Simulation summary

1. Ru5Rh (Cm): r2SCAN atomic volume 13.5 Å³/atom
2. HfCoGa5 (P4/mmm): r2SCAN atomic volume 15.7 Å³/atom
3. In32O47S (C2): r2SCANh atomic volume 12.8 Å³/atom
4. Hf4N3 (C2/m): r2SCAN atomic volume 13.2 Å³/atom
5. SrMg2Ag4 (I4/mmm): r2SCAN+rVV10 atomic volume 20.9 Å³/atom
6. Li2(BF4)F (I41/amd): r2SCAN atomic volume 9.9 Å³/atom
7. CuIn15Te8S16 (Cm): HSEsol atomic volume 31.1 Å³/atom
8. Ba16Hf3Ti12SnO48 (I4mm): HSE06 atomic volume 13.2 Å³/atom
9. tetragonal palladium sulfide: HSEsol atomic volume 16.7 Å³/atom; vs lab value: volume = 17.08 Å³/atom (diffraction)
10. Sc6Ga2N (Fm-3m): r2SCAN atomic volume 18.8 Å³/atom
11. Hf2GeAs3 (P-4m2): r2SCAN atomic volume 18.6 Å³/atom
12. ScMg2Pt (Cmcm): r2SCAN atomic volume 19.9 Å³/atom
13. wurtz-kesterite Ag2ZnSiS4: r2SCAN atomic volume 20.9 Å³/atom
14. La3SbO3 (C2/m): HSE06 atomic volume 22.1 Å³/atom; vs lab value: volume = 22.02 Å³/atom (293 K, diffraction)
15. Ca2ZnAsN (P21/m): r2SCAN atomic volume 19.6 Å³/atom
16. BaPbBr2F2 (P4mm): HSE06 atomic volume 24.1 Å³/atom
17. lithium metasilicate (Cmc21): HSE06 atomic volume 9.8 Å³/atom; vs lab value: volume = 9.84 Å³/atom (diffraction)
18. Ruddlesden-Popper BaLa2Fe2O7: r2SCAN atomic volume 13.4 Å³/atom
19. CuGe12Si16As3 (P1): r2SCAN atomic volume 21.2 Å³/atom
20. CsMo3O9 (C2/m): r2SCAN atomic volume 15.5 Å³/atom; vs lab value: volume = 15.06 Å³/atom (diffraction)
21. Hg2Mo2O7 (P-1): r2SCAN atomic volume 15.1 Å³/atom
22. ordered AgIn0.5Ga0.5S2 (I-4): HSE06+D3 atomic volume 22.3 Å³/atom
23. Ag2ZnF4 (Pbam): r2SCAN+rVV10 atomic volume 12.8 Å³/atom
24. AgCuZnSnTe4 (I-4): r2SCAN+rVV10 atomic volume 29.8 Å³/atom